Cu<sub>2</sub>Ag in P6<sub>3</sub>/mmc
functional: DFT-PBEsol
ΔE<sub>f</sub>: 0.1 eV per atom

Al<sub>5</sub>IrRh<sub>4</sub> in P4/mmm
functional: DFT-PBEsol
ΔE<sub>f</sub>: -1.1 eV per atom

Ag<sub>4</sub>Sr<sub>2</sub>Ba<sub>2</sub>SbAs<sub>3</sub> in Cm
functional: DFT-HSE06
ΔE<sub>f</sub>: -0.9 eV per atom

In<sub>3</sub>AlHg<sub>2</sub>Y<sub>6</sub> in I4mm
functional: PET-MAD-S 1.6 (machine-learned potential)
ΔE<sub>f</sub>: -0.6 eV per atom

Al<sub>2</sub>NiS<sub>4</sub> in C2/m
functional: rVV10
ΔE<sub>f</sub>: -1.0 eV per atom

Ag<sub>4</sub>Mg<sub>2</sub>La in I4/mmm
functional: DFT-HSE06
ΔE<sub>f</sub>: -0.3 eV per atom

BiNiSe in Pmn2<sub>1</sub>
functional: DFT-r2SCAN
ΔE<sub>f</sub>: -0.2 eV per atom

SrHfPdAs2 in I-4m2, No. 119
functional: PET-OMat-S (machine-learned potential)
ΔE<sub>f</sub>: -1.0 eV per atom

Cs3PS3 in R3m
functional: TM
ΔE<sub>f</sub>: -1.1 eV per atom

MoCs<sub>2</sub>OCl<sub>5</sub> in I4mm
functional: DFT (LDA)
remark: doubtful: it includes the strain energy of another functional's geometry
ΔE<sub>f</sub>: -1.8 eV per atom

MoTaN in P4/nmm
functional: TPSS
ΔE<sub>f</sub>: -0.8 eV per atom

NiMgO<sub>2</sub> in P4/mmm
functional: OFR2
remark: doubtful: it includes the strain energy of another functional's geometry
ΔE<sub>f</sub>: -1.8 eV per atom

GaAlTa<sub>8</sub>Ge<sub>2</sub> in P422
functional: DFT-HSE06
ΔE<sub>f</sub>: -0.4 eV per atom

ZnBeSi<sub>2</sub>As<sub>4</sub> in I-4
functional: PET-MAD-S 1.6 (machine-learned potential)
ΔE<sub>f</sub>: -0.3 eV per atom

Mg4TeSe3 in Pm-3m
functional: SCAN
remark: doubtful: it includes the strain energy of another functional's geometry
ΔE<sub>f</sub>: -1.3 eV per atom

CdMg<sub>2</sub>Se<sub>2</sub>Te in Cmc2<sub>1</sub>
functional: optB86b-vdW
ΔE<sub>f</sub>: -0.9 eV per atom

Ga<sub>2</sub>La in P6/mmm
functional: r2SCAN+SOC
ΔE<sub>f</sub>: -0.8 eV per atom
lab value: formation enthalpy -207 kJ/mol, or -0.7151 eV/atom (298.15 K, liquid gallium solution calorimetry)

In<sub>4</sub>PAs<sub>2</sub>Sb in P-4m2
functional: DFT-r2SCAN
ΔE<sub>f</sub>: -0.3 eV per atom

PtBa in R-3m
functional: DFT-HSE06
ΔE<sub>f</sub>: -0.7 eV per atom

SrMg<sub>2</sub>SbBi in P3m1
functional: DFT-PBEsol
ΔE<sub>f</sub>: -0.7 eV per atom

Ta6CN5 in Amm2
functional: N12
ΔE<sub>f</sub>: -1.0 eV per atom

CdLiP in R-3m
functional: DFT-r2SCAN
ΔE<sub>f</sub>: -0.5 eV per atom

IrTi<sub>3</sub>Hf<sub>2</sub> in R-3m
functional: DFT-PBEsol
ΔE<sub>f</sub>: -0.4 eV per atom

HfZr3CN3 in P3m1
functional: DFT-r2SCAN
ΔE<sub>f</sub>: -1.6 eV per atom

In2GaAlAs4 in I-4
functional: PET-OMat-S+D3(BJ) (machine-learned potential)
ΔE<sub>f</sub>: -0.3 eV per atom

Al2BP3 in I-4m2
functional: PET-OMat-S (machine-learned potential)
ΔE<sub>f</sub>: -0.3 eV per atom

RhScH<sub>6</sub> in R-3m
functional: RPA@r2SCAN
ΔE<sub>f</sub>: -0.2 eV per atom

SnAu<sub>6</sub>Sb in Fm-3m
functional: PET-OMat-S (machine-learned potential)
ΔE<sub>f</sub>: 0.0 eV per atom

RbZn2AlS4 in I-42m
functional: PET-MAD-S 1.6+D3(BJ) (machine-learned potential)
ΔE<sub>f</sub>: -1.1 eV per atom

MgScCu3Ag in R3m
functional: r2SCAN-L
ΔE<sub>f</sub>: -0.2 eV per atom

Ge<sub>3</sub>C in R3m
functional: optB88-vdW
remark: doubtful: it includes the strain energy of another functional's geometry
ΔE<sub>f</sub>: 0.6 eV per atom

SrMg2AsP in P3m1, 3 + 3 superlattice
functional: PET-MAD-S 1.6 (machine-learned potential)
ΔE<sub>f</sub>: -1.2 eV per atom